Calculated properties

| Crystal | Symmetry | Theory | Volume per atom [Å^3/atom] | expt. |
|---|---|---|---|---|
| Be3N2 | Pmma | DFT (r2SCAN) | 6.7 | Be3N2 (Ia-3): volume 6.75 Å³/atom (diffraction) |
| MnAl3N4 | Cm | DFT (r2SCAN) | 10.3 | - |